First-principles data

compound; symmetry; measured; theory; bulk modulus B0 [GPa]
CrVO4-type InPO4; -; bulk modulus = 97 GPa (powder, synchrotron XRD in a diamond anvil cell); r²SCAN+rVV10; 104
BaPtIn2; Cmcm; -; r2SCAN; 51
rhombohedral As1 Bi3 Te6; R3m, No. 160; -; r²SCAN+rVV10; 30
rocksalt RbI; Fm-3m, No. 225; bulk modulus = 10.49 GPa (298 K, isothermal); r2SCAN; 11
orthorhombic Sc2 Se3; Fddd, No. 70; -; r²SCAN+rVV10; 54
orthorhombic Ba2 Sb6 Sn3; Pnma, No. 62; -; r²SCAN+rVV10; 34
B2 TiOs; Pm-3m; -; r2SCAN; 264
triclinic Mg1 N16 Y7 Zr8; P-1, No. 2; -; r2SCAN; 213
monoclinic Hf7 O16 Ti1; P2, No. 3; -; r2SCAN; 191
hexagonal Ge3 Hf3 Mo2; P63/mcm, No. 193; -; r2SCAN; 172
orthorhombic Cd1 Hg2 S1 Te2; Cmc21, No. 36; -; r²SCAN+rVV10; 48
monoclinic In1 Mo1 O3; P21/m, No. 11; -; r²SCAN+U+rVV10; 90
tetragonal Ga1 In1 Rh2; P4/mmm, No. 123; -; PBEsol; 192
tetragonal Ba2 Mn1 O4; I4/mmm, No. 139; -; r2SCAN; 109
monoclinic Ge1 Ni1 O2; P21, No. 4; -; r²SCAN+U; 61
Al2CS; I-42d; -; r2SCAN; 121
monoclinic Ag2 Nb4 O11; Cc, No. 9; -; r2SCAN; 146
monoclinic Cu1 Nb4 O32 Sr23; Cm, No. 8; -; r2SCAN; 89
KLiCdO2; C2/m; -; r2SCAN; 54
monoclinic Os1 S32 Ti15; Cm, No. 8; -; r2SCAN; 50
W2Mo3Si3; Ibam; -; r2SCAN; 270
triclinic Ag2 Mo2 O7; P-1, No. 2; -; r2SCAN; 61
cubic Al2 O1 Ti3; P4132, No. 213; -; r²SCAN+rVV10; 161
tetragonal Fe31 Hf1 Pd32; I4/mmm, No. 139; -; r2SCAN; 177